Calculated properties

formula  space group  case  theory  result  measured
LaS2  Pnma  -  hybrid DFT (HSE06)  calculated least direct gap 1.89 eV  -
GaPO4  C2  gap: HSE06, wavelength: 589, thickness: 500  an independent-particle absorption spectrum (r2SCAN, shifted to HSE06's gap)  Abbe number 73.2  -
Sr2Al2O5  Ima2  -  DFT (r2SCAN)  formation energy -3.21 eV/atom  -
LiSr2PdH6  Fm-3m  -  DFT (r2SCAN)  calculated band gap 0.00 eV  -
BeCl2  Pa-3  -  r2SCAN0  volume 23.3 Å³/atom  BeCl2 (Ibam): volume = 22.58 Å³/atom (diffraction)
CsHgBr3  P3121  -  hybrid DFT (HSE06)  calculated least direct gap 2.40 eV  CsHgBr3 (trigonal noncentrosymmetric, P32): band gap = 3.0 eV (powder, UV-vis diffuse reflectance)
BaPtS  P213  -  hybrid DFT (HSE06)  calculated least direct gap 1.37 eV  -
SbO2F  P21/c  -  DFT (PBEsol)  volume 13.4 Å³/atom  -